Calculated properties

## GaAl2As3 (I-4m2), external pressure of 2 GPa
B1WC results
theoretical direct band gap: 2.173 eV

## ordered Al1.5In0.5S3 (Cm), +1% (001) biaxial strain
SCAN+rVV10 results
theoretical direct band gap: 2.885 eV

## MgNbAl4 (F-43m)
r2SCAN results
average volume per atom: 16.6 Å3/atom

## fergusonite LaNbO4
r2SCAN results
min. optical phonon freq. at Γ (imag. as negative): 92.28 1/cm
direction-averaged optical dielectric constant: 4.412
long-wavelength refractive index n_∞ averaged over polarisation directions: 2.100
experiment: refractive index = 2.094 (fergusonite, single crystal, middle principal value)

## KMnS2 (I-4m2)
PBEsol results
remark: not the ground state
density ρ: 2.980 g/cm³
mean nearest-neighbour (NN) spacing: 2.509 Å
a: 3.674 Å
lattice constant c: 13.06 Å
⟨d⟩ from the S site to its 2 NNs: 2.265 Å

## TiPt4 (I4/m)
optPBE-vdW results
average volume per atom: 15.7 Å3/atom

## Y2CuAgSn (Amm2), external pressure of 6 GPa
r2SCAN results
a: 3.486 Å
lattice parameter b: 4.346 Å
lattice constant c: 13.85 Å
density ρ: 7.409 g/cm³
mean nearest-neighbour (NN) spacing: 2.758 Å
minimum first-shell distance around Ag: 2.578 Å

## TaNbSi3As (Cm)
PBEsol results
average volume per atom: 16.3 Å3/atom

## Ti3GaAl2 (Cmmm)
HSE06 results
min. optical phonon freq. at Γ (imag. as negative): 173.8 1/cm

## ordered Hf0.75Zr0.25O2 (P-4m2), -1.5% (100) biaxial strain
PBEsol results
average volume per atom: 10.8 Å3/atom

## MgO2 (Cmcm)
r2SCAN results
min. optical phonon freq. at Γ (imag. as negative): -150.2 1/cm

## zinc blende AlAs (F-43m), +1.5% (001) biaxial strain
SG4 results
average volume per atom: 23.1 Å3/atom
experiment: unstrained AlAs (F-43m): volume = 22.67 Å³/atom (diffraction)

## ZrPd2Au (I4/mmm)
r2SCAN-L results
near-Fermi-level density of states (DOS, window half-width ≈ 0.2 eV): 0.348 states/eV per atom
Fermi velocity averaged over the Fermi surface: 5.666 10⁵ m/s

## MgZn2O3 (P6_3mc)
r2SCAN results
E_f: -2.04 eV/atom

## InGa3P2As2 (P3m1), external pressure of 2 GPa
GFN1-xTB (tight binding) results
min. optical phonon freq. at Γ (imag. as negative): 30.87 1/cm

## orthorhombic perovskite YInO3
r2SCAN results
remark: without LO-TO splitting
highest-frequency Γ mode without LO–TO splitting: 630 1/cm
experiment: YInO3 (P63cm): highest zone-centre phonon = 611 cm⁻¹ (powder, 295 K, Raman)

## D019 WCo3, under uniaxial strain of -3% in the [0001] direction, other dimensions fixed
EAM (force field) results
min. optical phonon freq. at Γ (imag. as negative): -94.25 1/cm

## Hg2SnGeSb4 (I-4)
SCAN+rVV10 results
average volume per atom: 32.1 Å3/atom

## InGa3Sb2As2 (Pm)
r2SCAN+SOC results
E_f: -0.28 eV/atom

## NbPt3 (Pm-3m)
optPBE-vdW results
near-Fermi-level density of states (DOS, window half-width ≈ 0.2 eV): 1.421 states/eV per atom
Fermi velocity averaged over the Fermi surface: 2.402 10⁵ m/s
G_Hill: 71.05 GPa
Hill Young's modulus E_H: 194.0 GPa
C11: 323.9 GPa
C12: 198.4 GPa

## HfPtS4 (P-3m1), +2% (0001) biaxial strain
LDA results
remark: without LO-TO splitting
highest-frequency Γ mode without LO–TO splitting: 330 1/cm

## Cs4IrO4 (C2/m)
r2SCAN results
magnetic moment per atom: 0.33 μ_B/atom

## HfTi2GeO8 (Cmmm), on the lattice of HfSn2GeO8
r2SCAN results
mean nearest-neighbour (NN) spacing: 1.982 Å
⟨d⟩ from the Ti site to its 6 NNs: 2.018 Å

## TiIrGe (P-6m2)
PBEsol results
remark: without LO-TO splitting
highest-frequency Γ mode without LO–TO splitting: 265 1/cm

## CsLi3Cl4 (Cmmm)
r2SCAN results
average volume per atom: 23.7 Å3/atom

## MoNi5 (Cmmm)
PBEsol results
density ρ: 9.706 g/cm³
mean nearest-neighbour (NN) spacing: 2.477 Å
a: 3.554 Å
lattice parameter b: 10.52 Å
lattice constant c: 3.562 Å
⟨d⟩ from the Ni site to its 12 NNs: 2.505 Å

## LiZrPdGa (I-4m2)
DD-PBE0 results
theoretical band gap E_g: 1.02 eV

## Cu2AlBSe4 (I-4)
PBEsol results
m_e*: 0.13 m_0

## Tl2ZrF6 (P-3m1), external pressure of 5 GPa
PBEsol results
remark: without LO-TO splitting
highest-frequency Γ mode without LO–TO splitting: 584 1/cm

## NaInO2 (R3m)
PBEsol results
remark: doubtful: two programs disagree under PBEsol
κ_L along the c axis at 300 K: 4.971 W/mK

## ordered GaP0.25Sb0.75 (P-4m2)
MN15-L results
theoretical band gap E_g: 0.63 eV

## BaAuIn3 (I4mm), +1% (110) biaxial strain
PET-MAD-S 1.6 (machine-learned potential) results
average volume per atom: 28.1 Å3/atom